Calculated properties

compound	symmetry	system	theory	theoretical minimum direct band gap [eV]	measured
orthorhombic tridymite (SiO2)	C2221	-3% uniaxial strain along [001], other dimensions held	mBJ	9.063	unstrained SiO2 (P42/mnm): optical gap = 8.75 eV (single crystal, 290 K, optical absorption threshold)
LiBa4AgC2O10	I-42m, No. 121	-	LDA	1.686	-